Within GGA-PBEsol, W₂MoO₉ (space group P3̄m1) (+1.6% axial strain in the [0001] direction) is found to have an atomic volume of 13.8 Å³/atom. In the lab, Fe (Im-3m) shows a bulk modulus of 168.3 GPa (300 K). Within SCAN, iron (Fe) (space group Fm3̄m) (remark: doubtful) is found to have a bulk modulus K of 352 GPa. Ni₂AgAl (space group Fm3̄m) (in the unit cell of Ni₂GaAl) was studied in GGA-PBEsol (remark: without LO-TO splitting), where its ω_max(Γ) equals 318 1/cm. Within SevenNet-0 (machine-learned potential), Li2NbSbO6 (space group R3) (R3 order with 100% unlike pairs) is found to have an atomic volume of 10.9 Å³/atom. Within GGA-PBEsol, B2 AlIr (remark: doubtful) is found to have a DOS near EF (about ±0.2 eV) of 0.255 states/eV per atom and an avg. Fermi velocity vF of 3.488 10⁵ m/s. Th₂Al (space group I4/mcm) was studied in SevenNet-l3i5 (machine-learned potential) (remark: without LO-TO splitting), where its ω_max(Γ) equals 233 1/cm. Within MACE-MPA-0 (machine-learned potential), Pb₂HfZrO₆ (space group R3m) is found to have an atomic volume of 15.0 Å³/atom. Within LDA, Sn₂PbSi₅ (space group Cmm2) (-2% biaxial strain parallel to (001)) is found to have a DOS near EF (about ±0.2 eV) of 0.088 states/eV per atom. FeCo₂Pd (space group P4/mmm) was studied in EAM (force field), where its C44 equals 87.25 GPa, its Hill-averaged Poisson ratio equals 0.353, its longitudinal sound velocity vl (polycrystalline) equals 5.030 km s⁻¹, its polycrystalline transverse sound velocity equals 2.399 km s⁻¹ and its ΘD (elastic) equals 347.3 K. Experimentally, NiFe (alloy, Fm-3m) has an ordered moment of 2.6 μB (for Fe, neutron diffuse scattering). NiFe (space group P-6m2) was studied in GGA-PBEsol, where its DOS near EF (about ±0.2 eV) equals 0.945 states/eV per atom, its avg. Fermi velocity vF equals 3.160 10⁵ m/s, its spin polarization P close to the Fermi level equals -42.14 %, its largest atomic spin magnetic moment equals 2.337 Bohr magnetons, its polarization-averaged intraband plasma energy equals 5.660 eV and its ωp (basal plane) equals 5.890 eV. Ta₂Nb₂WP₅ (space group R3̄m) was studied in GGA-PBE, where its atomic volume equals 16.2 Å³/atom. Within PBE+D3(BJ), In₄Se₃S (space group P3m1) is found to have an atomic volume of 28.6 Å³/atom. RuCoTiSi₆ (space group I4mm) was studied in r²SCAN, where its DOS near EF (about ±0.2 eV) equals 0.434 states/eV per atom. Within PBE+D3(BJ), W₃MoSe₁₂ (space group P4) (1 GPa) is found to have a relative volume variation of -4.434 %. HfZr2NbN4 (space group R3m) (-0.75% uniaxial strain along [0001]) was studied in GGA-PBEsol, where its DOS near EF (about ±0.2 eV) equals 0.362 states/eV per atom, its E_strain equals 0.641 meV per atom and its uniaxial stress (+ tensile, − compressive) equals -2.390 GPa. Within GGA-PBE, MgCd₂S₃ (space group P3m1) is found to have an atomic volume of 25.1 Å³/atom. Within PW91, a free-standing 2D crystal of H₂MnO₂ (biaxial strain ε∥ = +1%) is found to have an ionization potential (IP) of 2.17 eV. Within MACE-MPA-0 (machine-learned potential), MgCd₂PAs (space group P3m1) (+3.6% axial strain in the [112̄0] direction) is found to have an E_strain of 2.255 meV per atom and a uniaxial stress (+ tensile, − compressive) of 0.923 GPa. Within PBE+U, Cr₅Mn₅Ni₂O₁₆ (space group Cm) is found to have a total magnetic moment per atom of 1.46 μB per atom. TiTa2Co9 (space group P4/mmm) (at 2.5 GPa) was studied in EAM (force field), where its atomic volume equals 12.3 Å³/atom. TiMoN (space group Fdd2) was studied in PET-OMAD-S (machine-learned potential), where its atomic volume equals 11.9 Å³/atom. Within PW91, calcium bromide (CaBr₂) (space group P4₂/mnm) (in the unit cell of CaCl₂) is found to have a calculated direct gap Eg,dir of 4.261 eV. Within rVV10, GePb₂C₂ (space group R3m) (6 GPa) is found to have an atomic volume of 20.2 Å³/atom. Within optB88-vdW, La₂WS₆ (space group R3̄) is found to have an isotropic shear modulus μ (Hill approximation) of 25.32 GPa, a VRH-averaged elastic modulus E of 66.72 GPa, a C11 of 90.57 GPa, a C12 of 44.35 GPa, a C13 of 46.57 GPa and a C33 of 92.84 GPa. Within MEAM (force field), dhcp palladium (+1% biaxial strain parallel to (0001)) (remark: without LO-TO splitting) is found to have an ω_max(Γ) of 197 1/cm. Within MACE-MPA-0 (machine-learned potential), Sr₂PbNbO₆ (space group P4mm) is found to have an enthalpy of formation of -2.43 eV atom⁻¹. ZrTiVN3 (space group P3m1) was studied in PET-OMAD-S (machine-learned potential), where its atomic volume equals 9.8 Å³/atom. Within GGA-PBEsol, ZrLiPb2 (space group P4/nmm) (on the lattice of ZrCuPb2) is found to have a DOS near EF (about ±0.2 eV) of 0.514 states/eV per atom. Within LDA, VAu4 (space group I4/m) (-1.2% biaxial strain in the (110) plane) is found to have a calculated band gap Eg of 0.00 eV. In the lab, MgGeN2 (Pna21) shows a band gap of 4.28 eV (film, optical transmittance). Within GW (G₀W₀@PBE), MgGeN2 (space group P3m1) is found to have a calculated band gap Eg of 0.79 eV. Within GGA-PBEsol, ZrSi3C2Ge2 (space group R3m) (at 5 GPa) is found to have a length of lattice vector a of 3.029 angstrom, a c of 43.17 angstrom, a density ρ of 5.005 g cm⁻³, a mean nearest-neighbour (NN) spacing of 2.113 angstrom, a shortest Ge–neighbor distance in the first coordination shell of 2.447 angstrom and a longest Ge–neighbour distance in the first coordination sphere of 2.634 angstrom. HfWO₄ (space group Pc) (+1.6% biaxial strain parallel to (010)) was studied in r²SCAN, where its DOS near EF (about ±0.4 eV) equals 0.362 states/eV per atom.